Computed values

LiZnSb (F-43m); GW (G0W0 from r²SCAN); computed smallest direct gap 1.63 eV; Z factor at the valence band edge 0.78; quasiparticle residue at the bottom of the conduction band 0.79; computed SOC-corrected band gap 1.32 eV; computed lowest direct bandgap including spin-orbit interaction 1.42 eV
Lu3Al5O12 (Ia-3d); DFT-HSE06; computed smallest direct gap 6.65 eV; computed SOC-corrected band gap 6.53 eV [expt.: optical gap = 7.5 eV (garnet, Ce3+-activated phosphor host), optical gap = 7.28 eV (8 K, host exciton peak)]
AlPdNaF6 (P-31c); DFT-HSE06; computed smallest direct gap 4.62 eV
UCsH2Br8 (P-1); DFT-HSE06; computed smallest direct gap 2.94 eV